Computed values

HSE06 predicts that rhombohedral Na4ZnP2 (sodium zinc phosphide) in R-3m, rhombohedral has a density of 2.067 g/cm³, a mean distance to the nearest neighbour of 2.612 Å, a lattice constant a of 4.986 Å, a lattice constant c of 24.55 Å and a mean distance from P to its nearest neighbour of 2.209 Å. LDA gives orthorhombic NbWMo2Se8 (niobium tungsten molybdenum selenide) in Pmm2, orthorhombic (remark: doubtful: it includes the strain energy of another functional's geometry) an energy of formation of -0.73 eV/atom. r²SCAN-L predicts that WNi2Ag in P4/mmm has a density of states within about 0.2 eV of the Fermi level of 0.582 states/eV per atom and a mean Fermi velocity of 4.331 10⁵ m/s. r2SCAN predicts that tetragonal Ba2Mg2P2O in I4/mmm, tetragonal has a mean electron mass of 0.25 m_e. r2SCAN gives scheelite-type LuAsO4 (in the LuVO4 lattice) a static permittivity of 12.4. AM05 predicts that orthorhombic ordered HfSi0.5Ge0.5 in Pmn2_1, orthorhombic has a density of states within about 0.4 eV of the Fermi level of 0.263 states/eV per atom and an energy of mixing from HfSi and HfGe in the Pnma structure of 12.84 meV/atom. HSE06 predicts that monoclinic KSbS2 in C2/c, monoclinic (+1.5% strain applied along the [010] axis) has a calculated smallest direct gap of 2.350 eV. Measurements on unstrained KSbS2 (C2/c) find a band gap of 1.67 eV (polycrystal, 300 K, database entry flagged as not calculated). PBEsol gives half-Heusler TaIrGe a bulk modulus of 217 GPa. PET-MAD-S 1.6 (machine-learned potential) predicts that orthorhombic intermetallic ScYPt2 in Amm2, orthorhombic has an energy of formation of -1.32 eV/atom. SevenNet-0 (machine-learned potential) predicts that tetragonal ScSbS in P4/nmm, tetragonal has a volume of 23.1 Å³/atom. r2SCAN predicts that rhombohedral K3SbTe3 in R3m, rhombohedral has a calculated band gap of 1.20 eV. r²SCAN+D4 gives rhombohedral AgLi4NBr2 in R-3m, rhombohedral (remark: doubtful) a mean electronic relative permittivity of 4.611 and a long-wavelength refractive index (mean over directions) of 2.147. HISS gives hexagonal Ti4ZnInO2 (titanium zinc indium oxide) in P-6m2, hexagonal ((10-10) plane strained biaxially by +2.4%, remaining dimensions unchanged) a density of states within about 0.2 eV of the Fermi level of 0.465 states/eV per atom, an energy relative to the unstrained cell of 17.93 meV/atom and a mean in-plane stress, positive in tension of 8.380 GPa. PBEsol predicts that trigonal PbCdSnTe3 (lead cadmium tin telluride) in P3m1, trigonal has a lowest optical phonon at the zone centre (negative if imaginary) of 51.78 cm⁻¹. r2SCAN gives rhombohedral intermetallic Ti2Ru3Bi2 in R3m, rhombohedral an energy of formation of -0.28 eV/atom. PET-OMat-S (machine-learned potential) predicts that Pb2Sn2Se2STe in Cm (+1% biaxial strain in the (001) plane) has a lowest optical phonon at the zone centre (negative if imaginary) of -44.75 cm⁻¹. HSE06 predicts that rhombohedral In3As2 (indium arsenide) in R-3m, rhombohedral has an energy of formation of -0.12 eV/atom. r2SCAN predicts that CdMgS2 in Pmn21 (-2.4% uniaxial strain along [001]) has a calculated smallest direct gap of 2.562 eV. r2SCAN predicts that triclinic Cu2HgBrCl2I in P1, triclinic has an energy of formation of -0.56 eV/atom. r2SCAN predicts that orthorhombic intermetallic VPd2 in Immm, orthorhombic has a longest distance from V to its first shell of neighbours of 2.791 Å. r²SCAN0 predicts that YRhTe in F-43m (-1.6% biaxial strain in the (111) plane) has a calculated band gap of 1.71 eV. r2SCAN gives w-BN in P6_3mc, hexagonal ((11-20) in-plane biaxial strain of +0.5%) (remark: without LO-TO splitting) a top optical phonon of 1136 cm-1. In the lab, unstrained BN (hexagonal, AA' stacking, P63/mmc) shows a highest zone-centre phonon of 1366 cm⁻¹ (Raman spectroscopy). r2SCAN gives monoclinic Ba3RhO6 (barium rhodium oxide) in C2/m, monoclinic (remark: not the ground state; without LO-TO splitting) a top optical phonon of 675 cm-1. PBEsol gives SrAu2CuSn in I-4m2 an energy of formation of -0.43 eV/atom.